DFT results

According to PBEsol, CdMn3Se2Te2 [R3m] (at 1 GPa) (remark: not the ground state) has an electronic DOS in a window of about ±0.2 eV centered on the Fermi energy of 0.403 states/eV per atom, a degree of spin polarisation around E_F of -53.61 % and a maximum atom-resolved spin moment of 4.319 μ_B. According to HSE06, Zr₅Zn₄Al [#123] (remark: doubtful: it relaxed to a cell whose proportions differ from the given one's by over 8%) has a calculated band-gap energy of 0.00 eV. At the vdW-DF3-opt2 level, CaPt2AlSn [P4/nmm] shows an electronic DOS in a window of about ±0.2 eV centered on the Fermi energy of 0.573 states/eV per atom. At the HSE06+D3(BJ) level, Sc₈SeS₅Te₆ [#6] shows a calculated E_g^dir of 0.376 eV. According to PET-OMat-S (machine-learned potential), LaGa₂ [#191] has a V/N of 24.1 Å³ per atom. Measurements on LaGa2 (P6/mmm) find a volume of 23.71 Å³/atom (diffraction). According to PET-MAD-S 1.6+D3(BJ) (machine-learned potential), MgPbSSe [P-6m2] (+1.6% biaxial strain in the (0001) plane) has a V/N of 23.7 Å³ per atom. According to HSE12, IrCo₆Ti₅ [#65] has a calculated band-gap energy of 0.00 eV. According to HSE06, copper indium diselenide [#46] (Ima2 configuration) (remark: doubtful: it includes the strain energy of another functional's geometry) has a formation enthalpy of -0.56 eV/atom. Measurements on CuInSe2 (I-42d) find a formation enthalpy of -200 kJ/mol. According to r²SCAN, PdAu [#74] has a V/N of 16.2 Å³ per atom. At the vdW-DF-C09 level, BaAgPO4 [P-42c] shows a formation enthalpy of -2.08 eV/atom. At the PBEsol level, LN [#12] shows a V/N of 11.8 Å³ per atom. Experiment gives LiNbO3 (R3c) a volume of 10.62 Å³/atom (293 K, diffraction). At the r²SCAN level, GdCuF₆ [#166] (using the LaCuF₆ cell parameters) shows a net spin moment of 1.12 μ_B/atom. At the PBEsol level, CdZnTe2 [P-4m2] (+2% uniaxial strain along [110]) shows an electron band mass of 0.07 m0. According to r²SCAN, a freestanding sheet of GeSeTe has an electronic DOS in a window of about ±0.2 eV centered on the Fermi energy of 0.525 states/eV per atom. At the r²SCAN level, Mg₃Be₂Se₃Te₂ [#160] (under an applied pressure of 4 GPa) shows an electronic DOS in a window of about ±0.2 eV centered on the Fermi energy of 0.035 states/eV per atom. According to PET-MAD-S 1.6 (machine-learned potential), In₃Ga₃PSb₅ [#6] (uniaxial [001] strain of +0.8%) has a V/N of 30.4 Å³ per atom. At the PBEsol level, NbMoCdC [P-3m1] shows a second-order elastic constant C33 of 263.6 GPa, a second-order elastic constant C44 of 86.20 GPa, a Poisson's ratio ν_H in the Hill approximation of 0.267, an aggregate compressional wave velocity V_P of 5.832 km/s, a S-wave velocity of the polycrystalline material of 3.288 km/s and a Debye temperature Θ_D from the average sound velocity of 443.2 K. According to WC, Ta₆HfRu [#139] has an electronic DOS in a window of about ±0.2 eV centered on the Fermi energy of 0.965 states/eV per atom. At the HSE06+BSE level, cubic perovskite strontium metasilicate ((001) in-plane biaxial strain of -1.5%, no out-of-plane cell relaxation) shows a refractive index n at 589 nm with electron-hole interaction of 1.968. Measurements on unstrained SrSiO3 (monoclinic) find a refractive index of 1.599 (at 589 nm, smaller of two listed indices). At the MACE-MPA-0+D3(BJ) (machine-learned potential) level, GdInCl₆ [#15] (remark: without LO-TO splitting) shows a highest-frequency Γ mode without LO–TO splitting of 269 cm-1. At the r2SCAN+rVV10 level, Ti₂Au₂AlIn [#115] (remark: doubtful) shows an electron band mass of 0.70 m0. According to r²SCAN, SnHg₂F₆ [#189] has an electronic DOS in a window of about ±0.2 eV centered on the Fermi energy of 0.092 states/eV per atom. At the HSE06 level, NiPd₂Sn₄ [#8] ((010) in-plane biaxial strain of -4.5%, no out-of-plane cell relaxation) shows a calculated band-gap energy of 0.00 eV. At the r²SCAN level, MnIrP [P-62m] shows a net spin moment of 1.17 μ_B/atom. At the PBEsol level, ZrPt₂Ni [#139] shows a minimum optical phonon frequency ω_min at the Γ point (imaginary modes negative) of 111.3 cm-1. According to r²SCAN, LiCu3ZrTe4 [P-43m] (+1.2% shear strain between [001] and [110]) has a photon energy at which the absorption coefficient reaches 10 μm⁻¹ of 2.205 eV, a power reflection coefficient at 589 nm of 34.62 %, a refractive index at 589 nm of 3.841, an optical constant k at λ = 589 nm of 0.253, a refractive index at 193 nm of 2.070 and an optical constant k at λ = 193 nm of 1.520. According to MACE-MPA-0 (machine-learned potential), TiFe4Ir [F-43m] has a minimum optical phonon frequency ω_min at the Γ point (imaginary modes negative) of 91.86 cm-1. According to HLE16, Tl₄C₂SeS₅ [#5] has a calculated band-gap energy of 2.07 eV. At the HSE06+D3(BJ) level, AsSeF [#4] shows a calculated E_g^dir of 2.603 eV, a hole effective mass (harmonic mean over directions) of 0.818 m0, a Voigt–Reuss–Hill shear modulus of 14.43 GPa, a Young's modulus (Voigt–Reuss–Hill average) of 33.99 GPa and a Poisson's ratio ν_H in the Hill approximation of 0.178. According to LAK, In₃AlP₂Sb₂ [#156] (under biaxial strain of +1% in the (101̄0) plane) has a strain energy of 1.501 meV per atom and a mean in-plane stress (negative in compression) of 0.958 GPa. According to PET-OMat-S+D3(BJ) (machine-learned potential), Zr₂TiPd₂Ni₂As₄ [#6] has a bulk modulus B_0 of 142 GPa. According to r²SCAN, FeAu₂In [#47] has an electronic DOS in a window of about ±0.4 eV centered on the Fermi energy of 0.506 states/eV per atom, a highest zone-center phonon frequency of the computed cell of 166.5 cm-1, a maximum atom-resolved spin moment of 3.080 μ_B and an orbital contribution to the magnetic moment of the most magnetic element of 0.048 μ_B.